DFT results

r²SCAN predicts that half-Heusler TiCoAs has a volume per atom of 14.4 Å³ per atom. In experiments on EuTa2O6 (Pnma), the volume is 13.12 Å³/atom (diffraction). r²SCAN predicts that EuTa2O6 (Pnma) has a volume per atom of 13.0 Å³ per atom.